According to r²SCAN, rhombohedral cobalt metagermanate (CoGeO₃) [R32, no. 155] (FM ordering) has a cell parameter a of 5.041 Å, a cell length c of 13.27 Å, a volumetric mass density of 6.124 g/cc and a ⟨d_NN⟩ of 1.925 Å. At the PBEsol level, monoclinic V₂FeCo₃ [C2, no. 5] shows a cell parameter a of 4.287 Å, a length of lattice vector b of 7.595 Å, a cell length c of 4.271 Å, a volumetric mass density of 8.432 g/cc, a ⟨d_NN⟩ of 2.453 Å and a conventional unit cell angle β of 108.7 °. At the r²SCAN level, triclinic PdPt₃Si₄ [P-1, no. 2] (ε_[100] = -1.5%, uniaxial) shows a cell parameter a of 6.544 Å, a length of lattice vector b of 6.668 Å, a cell length c of 6.987 Å, a volumetric mass density of 11.19 g/cc, a ⟨d_NN⟩ of 2.418 Å and a shortest Pt–neighbor distance in the first coordination shell of 2.403 Å. At the r2SCAN+D3(BJ) level, HfZrTaSe6 [P3m1] shows a cell parameter a of 3.673 Å, a cell length c of 18.59 Å, a volumetric mass density of 7.067 g/cc, a ⟨d_NN⟩ of 2.647 Å, a shortest Zr–neighbor distance in the first coordination shell of 2.666 Å and a longest Zr bond length in the first coordination shell of 2.669 Å. Experiment gives unstrained NiTiO3 (hexagonal, R-3) a density of 5 g/cm³ (298 K). Experiment gives unstrained NiTiO3 (ilmenite, R-3) a = 5.044, c = 13.819 Å. According to HSE06, ilmenite nickel titanate (ε_[0001] = -1%, uniaxial) has a cell parameter a of 5.037 Å, a cell length c of 13.66 Å, a volumetric mass density of 5.130 g/cc, a ⟨d_NN⟩ of 1.898 Å, a shortest Ti–neighbor distance in the first coordination shell of 1.861 Å and a longest Ti bond length in the first coordination shell of 2.085 Å. According to HSE06, In5AlP6 [Pm] (+0.75% biaxial strain in the (010) plane) has a cell parameter a of 7.187 Å, a length of lattice vector b of 4.099 Å, a cell length c of 10.16 Å, a volumetric mass density of 4.364 g/cc, a ⟨d_NN⟩ of 2.496 Å and a shortest In–neighbor distance in the first coordination shell of 2.534 Å. Measurements on SrRuO3 (orthorhombic perovskite, Pnma) at ambient pressure find a density of 6518 kg/m³. According to r²SCAN, SrRuO3 [P63mc] (at 20 GPa) has a cell parameter a of 5.208 Å, a cell length c of 4.854 Å, a volumetric mass density of 6.895 g/cc, a ⟨d_NN⟩ of 2.088 Å, a shortest Ru–neighbor distance in the first coordination shell of 1.960 Å and a longest Ru bond length in the first coordination shell of 1.960 Å. Experiment gives Ag2Cu2O3 (I41/amd) a = 5.898, c = 10.714 Å (single crystal, single-crystal X-ray diffraction). At the r²SCAN level, Ag2Cu2O3 [I41/amd] shows a cell parameter a of 5.885 Å, a cell length c of 10.72 Å, a volumetric mass density of 6.994 g/cc, a ⟨d_NN⟩ of 1.969 Å, a shortest O–neighbor distance in the first coordination shell of 1.912 Å and a longest O bond length in the first coordination shell of 2.072 Å. At the r²SCAN level, orthorhombic InGaSSe [Pmn2₁, no. 31] (+1% (001) biaxial strain) shows a cell parameter a of 3.903 Å, a length of lattice vector b of 4.944 Å, a cell length c of 10.29 Å, a volumetric mass density of 4.942 g/cc, a ⟨d_NN⟩ of 2.444 Å and a shortest S–neighbor distance in the first coordination shell of 2.396 Å. According to r²SCAN, Ta5NbMo6 [Immm] (-1.5% biaxial strain in the (100) plane) has a cell parameter a of 4.637 Å, a length of lattice vector b of 6.344 Å, a cell length c of 13.43 Å, a volumetric mass density of 13.22 g/cc, a ⟨d_NN⟩ of 2.741 Å and a shortest Mo–neighbor distance in the first coordination shell of 2.739 Å. According to PBE, orthorhombic Ni₁₁SbAs₂ [Amm2, no. 38] has a cell parameter a of 4.130 Å, a length of lattice vector b of 18.31 Å and a cell length c of 4.363 Å. At the r²SCAN level, cubic MgPtSn [F-43m, no. 216] shows a cell parameter a of 6.298 Å, a volumetric mass density of 8.991 g/cc and a ⟨d_NN⟩ of 2.727 Å.